Simulation summary

rVV10 run on monoclinic Mo₃O₁₂W (space group Pm), -1.2% (001) biaxial strain (remark: without LO-TO splitting) finished: highest optical phonon frequency at Γ = 1011 cm^-1
DFT-PBEsol run on 4H-carborundum, +2% (112̄0) biaxial strain (remark: without LO-TO splitting) finished: highest optical phonon frequency at Γ = 865 cm^-1; vs measured: unstrained SiC (3C (zinc blende), F-43m): highest zone-centre phonon = 797.5 cm⁻¹ (292 K, FTIR reflectance)